Calculated properties

With GFN1-xTB (tight binding), we obtain for trigonal NbW3S7Se [P3m1] (remark: without LO-TO splitting) a highest zone-center phonon frequency of 439 cm-1. Calculations on a sheet of GeS (on the lattice of GeSe) with LDA (remark: without LO-TO splitting) yield a highest zone-center phonon frequency of 348 cm-1. With PET-OMat-S (machine-learned potential), we obtain for rhombohedral ordered Sc0.5Al0.5N [R-3m] (remark: without LO-TO splitting) a highest zone-center phonon frequency of 667 cm-1. Experiment gives Si0.5Ge0.5 (diamond-type random alloy, Fd-3m) a highest zone-centre phonon of 490 cm⁻¹ (film, 300 K, Raman scattering). Calculations on SiGe [P3m1] (+1.5% uniaxial strain along [0001]) with GFN1-xTB (tight binding) (remark: without LO-TO splitting) yield a highest zone-center phonon frequency of 421 cm-1. Calculations on trigonal ordered AlP0.5As0.5 [P3m1] (uniaxial strain ∥ [0001]: -2%) with PBEsol (remark: without LO-TO splitting) yield a highest zone-center phonon frequency of 424 cm-1. With r2SCAN, we obtain for Ta3SiGe4 [P-43m] (remark: without LO-TO splitting) a highest zone-center phonon frequency of 301 cm-1. With PET-MAD-S 1.6+D3(BJ) (machine-learned potential), we obtain for PbZnTe2 [P-6m2] (remark: without LO-TO splitting) a highest zone-center phonon frequency of 230 cm-1. Experimentally, unstrained Ge (diamond, Fd-3m) has a highest zone-centre phonon of 300.7 cm⁻¹ (single crystal, 298 K, Raman scattering). With Tersoff (force field), we obtain for 4H-Ge ((10-10) plane strained biaxially by +2.25%) (remark: without LO-TO splitting) a highest zone-center phonon frequency of 324 cm-1. Calculations on GaAlN2 [P3m1] with PBEsol (remark: without LO-TO splitting) yield a highest zone-center phonon frequency of 700 cm-1. With MACE-MPA-0 (machine-learned potential), we obtain for tetragonal RuIr [P4/mmm] (+2.25% (001) biaxial strain, out-of-plane dimension fixed) (remark: without LO-TO splitting) a highest zone-center phonon frequency of 115 cm-1. Calculations on hexagonal BiAgO2 [P63/mmc] with r2SCAN (remark: without LO-TO splitting) yield a highest zone-center phonon frequency of 599 cm-1. Calculations on Ti3AlN [Pm-3m] (+3% uniaxial strain along [110]) with PBEsol (remark: without LO-TO splitting) yield a highest zone-center phonon frequency of 680 cm-1.